Computed values

compound & space group & case & experimental value & method & calculated lowest direct bandgap [eV] \\
\hline
rutile titania & - & at 6 gigapascals & TiO2 (rutile, P42/mnm) at ambient pressure: smallest direct gap 3.2 eV & GW (G0W0 from PBE) & 3.221 \\
InGaO$_3$ & R$\bar{3}$ & - & InGaO3 (β-Ga2O3 type, C2/m): band gap 3.3 eV (approximate) & WC & 1.847 \\
TeSe$_2$ & P4$_3$2$_1$2 & - & - & HSE06@PBE & 1.461 \\
PbSi$_7$C$_8$ & P3m1 & - & - & HSE06 & 1.653 \\
HfO2 & - & sheet & - & WC & 4.948 \\
GeSiO$_4$ & Cmmm & [001] axis strained uniaxially by -2.4% & - & SCAN & 3.986 \\
AsPS4 & I-4 & - & - & HSE03 & 1.575 \\
YInGa$_2$Al$_2$P$_6$ & Cm & - & - & HSE06@PBE & 2.019 \\
Ba3ZrTi2O9 & Pmm2 & at 10 GPa & - & PBEsol & 2.335 \\
silicon dioxide & Cmce & - & SiO2 (P42/mnm): optical gap 8.75 eV (single crystal, 290 K, optical absorption threshold) & r2SCAN & 6.066 \\
AgCuBr$_2$ & R$\bar{3}$m & - & - & HSE06+D3(BJ) & 1.803 \\
Y$_2$InVO$_7$ & Cm & - & - & SCAN & 3.496 \\
ZnCd$_2$Hg$_3$S$_3$Te$_3$ & Cm & biaxially strained by +0.5% in the (001) plane & - & PBE0 & 0.817 \\
Ba$_2$YGaTe$_5$ & Cmc2$_1$ & -3.6% axial strain along [001] at fixed cross-section & unstrained Ba2YGaTe5 (Cmc21): band gap 1.08 eV (powder, diffuse reflectance) & PBE & 0.256 \\
calcium orthoplumbate & Pbam & - & - & PBE0@PBE & 3.693 \\
H2SeO3 & P1 & - & - & GW (G0W0 from PBE) & 7.030 \\